Computed values

Calculations on erbium disilicate (Er2Si2O7) [C2/m, monoclinic] with r2SCAN yield an erbium 5d occupation number per atom of 1.1, a barycentre of the filled part of the Er 5d band referenced to the valence band edge Ev of -2.76 eV, a silicon 3p occupation number per atom of 0.9, a barycentre of the filled part of the Si 3p band referenced to the valence band edge Ev of -3.92 eV, an oxygen 2p occupation number per atom of 5.1 and a barycentre of the filled part of the O 2p band referenced to the valence band edge Ev of -2.21 eV.
Calculations on ScHfRuGa [P4mm, tetragonal] with r2SCAN yield a first-neighbor distance r(Hf–Ru) of 2.76 angstrom, a first-neighbor distance r(Sc–Ru) of 2.82 angstrom and a first-neighbor distance r(Sc–Ga) of 2.88 angstrom.
With r²SCAN+SOC, we obtain for Li6Ge2O7 [P21/c, monoclinic] a valence-band spin-splitting energy of 0.00 meV, a coefficient α of the SOC-induced valence-band spin splitting of 0.00 eV Å, a conduction band spin-splitting energy of 0.00 meV and a conduction-band spin-splitting coefficient α of 0.00 eV Å.
Calculations on Y3Sc3NiTe2 [P-62m] with r2SCAN yield a magnetic moment at the Y site of 0.06 Bohr magnetons, a magnetic moment at the Sc site of 0.12 Bohr magnetons and a magnetic moment at the Ni site of 0.10 Bohr magnetons.
Calculations on La(H2PO2)3·H2O [P-1] with r²SCAN+rVV10 yield a La-site Vzz of 8.85 ×10²¹ V/m², a quadrupole asymmetry parameter for lanthanum of 0.21, a magnitude of e²qQ/h at the La site of 44.1 MHz and a frequency of the uppermost La NQR line of 9.40 MHz.
Calculations on Y2Ir3Zn [R-3m, rhombohedral] with r2SCAN yield a 400–700 nm absorption cross section per volume of a sphere in water in the small-particle limit of 14 μm²/μm³ and a 700–1350 nm absorption cross section per volume of a sphere in water in the small-particle limit of 4.6 μm²/μm³.
With r²SCAN+U, we obtain for Ni2Ti3V(PO4)6 [P1, triclinic] a V-site Vzz of 7.00 ×10²¹ V/m², a quadrupole asymmetry parameter for vanadium of 0.96, a magnitude of e²qQ/h at the V site of 8.80 MHz and a frequency of the uppermost V NQR line of 1.70 MHz.
With r²SCAN+rVV10, we obtain for vanadium ditelluride (VTe2) [P63/mmc, hexagonal] a volume of 25.7 Å³ per atom. Experiment gives VTe2 (C2/m) a volume of 24.47 Å³/atom (diffraction).
With r²SCAN shifted to the HSE06 gap, we obtain for NaTlTiF6 [P312] an E_onset (direct absorption, α = 1/μm) of 5.10 eV, a calculated onset–gap separation (E_onset − E_gap) of 0.13 eV, an E_onset (direct absorption, α = 10/μm) of 5.25 eV, a 589 nm absorption coefficient due to k-conserving transitions of 0.00 per μm and an ideal PCE at 0.5 μm absorber thickness (direct transitions only) of 0.0 %.
With r²SCAN+rVV10, we obtain for Y5ZrSb6 [C2/m] a ρλ product along the least favorable axis of 39.1 ×10⁻¹⁶ Ω m².
With r2SCAN, we obtain for gadolinium pyrogermanate (Gd2Ge2O7) [P1, triclinic] an elastic stiffness C24 of -2.0 GPa, an elastic stiffness C25 of -0.2 GPa, an elastic stiffness C26 of -4.3 GPa, an elastic stiffness C34 of -0.4 GPa, an elastic stiffness C35 of -1.8 GPa and an elastic stiffness C36 of 9.9 GPa.
With r2SCAN, we obtain for Au4Ga2Bi3 [C2/m, monoclinic] a PDOS(EF) of gold 5d orbitals per eV per atom of Au of 0.093, a PDOS(EF) of gallium 4s orbitals per eV per atom of Ga of 0.11, a PDOS(EF) of gallium 4p orbitals per eV per atom of Ga of 0.31, a PDOS(EF) of bismuth 6s orbitals per eV per atom of Bi of 0.023 and a PDOS(EF) of bismuth 6p orbitals per eV per atom of Bi of 0.64.
Calculations on Nb4Ru4Ir5 [I4/m, tetragonal] with r2SCAN yield a calculated band gap of 0.00 eV.
Calculations on C4H6CuO6 [P21/c, monoclinic] with r²SCAN+rVV10 yield an electron band mass of 17.00 m₀.
Calculations on La4Sb3N2 [C2/m, monoclinic] with r²SCAN+rVV10 yield an electronic density of states at the Fermi level N(EF) of 0.53 per eV per atom.
Calculations on Ba3MnSb2O9 [C2/c, monoclinic] with r²SCAN+U yield a Mn-projected spin moment magnitude from a calculation with spin-orbit coupling of 4.21 Bohr magnetons.
With r²SCAN+rVV10, we obtain for In4Sn4Bi3 [P-1, triclinic] a formation energy per atom of 0.05 eV/atom.
With r²SCAN+SOC, we obtain for BaWN3 [C2] a valence-band spin-splitting energy of 0.00 meV, a coefficient α of the SOC-induced valence-band spin splitting of 0.11 eV Å, a conduction band spin-splitting energy of 40 meV and a conduction-band spin-splitting coefficient α of 0.36 eV Å.
With r²SCAN+rVV10 shifted to the HSE06 gap, we obtain for C16H11F3O [P-1] an E_onset (direct absorption, α = 1/μm) of 3.36 eV, a calculated onset–gap separation (E_onset − E_gap) of 0.00 eV, an E_onset (direct absorption, α = 10/μm) of 3.37 eV, a 589 nm absorption coefficient due to k-conserving transitions of 0.00 per μm and an ideal PCE at 0.5 μm absorber thickness (direct transitions only) of 1.9 %.
Calculations on La2MgFeO6 [C2/m] with r²SCAN+U shifted to the HSE06 gap yield a calculated onset–gap separation (E_onset − E_gap) of 0.02 eV, an E_onset (direct absorption, α = 10/μm) of 3.01 eV, a 589 nm absorption coefficient due to k-conserving transitions of 0.00 per μm and an ideal PCE at 0.5 μm absorber thickness (direct transitions only) of 11.6 %.
Calculations on Sn3(PO4)F3 [R3, rhombohedral] with r²SCAN shifted to the HSE06 gap yield an E_onset (direct absorption, α = 1/μm) of 4.92 eV, a calculated onset–gap separation (E_onset − E_gap) of 0.04 eV, an E_onset (direct absorption, α = 10/μm) of 5.03 eV, a 589 nm absorption coefficient due to k-conserving transitions of 0.00 per μm and an ideal PCE at 0.5 μm absorber thickness (direct transitions only) of 0.0 %.
With r2SCAN, we obtain for Sc2Mg2CuAuZn2 [P-4m2, tetragonal] an interband ε2 at 0.5 eV of 50, an interband ε2 at 0.75 eV of 51, an interband ε2 at 1 eV of 35, an interband ε2 at 1.25 eV of 24, an interband ε2 at 1.5 eV of 13 and an interband ε2 at 2 eV of 7.5.
With r2SCAN, we obtain for Sr2Pd6SiB [R-3m] a formation energy per atom of -0.65 eV/atom.
With r²SCAN+rVV10, we obtain for TlMnSbTe3 [P21/m, monoclinic] a calculated band gap of 0.99 eV.
Calculations on CaPbCdCl6 [P-31c, trigonal] with r²SCAN shifted to the HSE06 gap+SOC yield a static refractive index n(0) of 1.88, an electronic contribution to the dielectric constant of 3.54, a refractive index n (λ = 589 nm) of 1.94, a long-wavelength birefringence of 0.019, a Δn at 589 nm of 0.020 and an Abbe number Vd of 22.
Calculations on LaCeO2Cl2 [P4mm, tetragonal] with r²SCAN+U yield a magnetic moment at the Ce site of 0.94 Bohr magnetons.
With r2SCAN, we obtain for Ba2(BO3)I [P-3m1, trigonal] an energy offset between the first and second valence bands of 0.18 eV.
With r²SCAN+U, we obtain for LaMn3Ga4O12 [Im-3, cubic] a La-site Vzz of 0.00 ×10²¹ V/m², a Mn-site Vzz of 9.37 ×10²¹ V/m², a quadrupole asymmetry parameter for manganese of 0.27, a magnitude of e²qQ/h at the Mn site of 74.7 MHz, a frequency of the uppermost Mn NQR line of 22.1 MHz and a Ga-site Vzz of 0.14 ×10²¹ V/m².
With r2SCAN, we obtain for CaGeIrO5 [C2/c, monoclinic] a mean Bader charge on calcium atoms of 1.65 e, a mean Bader charge on germanium atoms of 2.43 e, a mean Bader charge on iridium atoms of 1.82 e and a mean Bader charge on oxygen atoms of -1.18 e.
With r²SCAN+SOC, we obtain for GeSbTe3 [R-3, rhombohedral] a valence-band spin-splitting energy of 0.00 meV, a coefficient α of the SOC-induced valence-band spin splitting of 0.00 eV Å, a conduction band spin-splitting energy of 0.00 meV and a conduction-band spin-splitting coefficient α of 0.00 eV Å.
With r²SCAN+rVV10, we obtain for GeNbTe [P4/nmm] a DOS-weighted average of E − EF over occupied Te 5s states of -11.87 eV, a tellurium 5p occupation number per atom of 4.2 and a DOS-weighted average of E − EF over occupied Te 5p states of -3.53 eV.
With r2SCAN, we obtain for Y2Ru2In [P4/mbm, tetragonal] an interband ε2 at 0.5 eV of 31, an interband ε2 at 0.75 eV of 40, an interband ε2 at 1 eV of 33, an interband ε2 at 1.25 eV of 27, an interband ε2 at 1.5 eV of 36 and an interband ε2 at 2 eV of 27.